First-principles data

Formula, Space group, experiment, Theory, Magnetic moment per atom [Bohr magnetons per atom]
CuFeO2, P41212, "CuFeO2 (delafossite, rhombohedral, R-3m): saturation moment per atom = 1.25 μB (powder, in a saturating field, 8 K, pulsed-field magnetization)", HSE06, 0.00
Pt3P4, Pc, -, r2SCAN+rVV10, 0.00
Zr(CO3)2, Pa-3, -, r2SCAN+rVV10, 0.00
VFe, I4/mcm, "VFe (CuZn type, Pm-3m): saturation moment per atom = 0.49 μB (0 K, ordered state)", r2SCAN, 0.00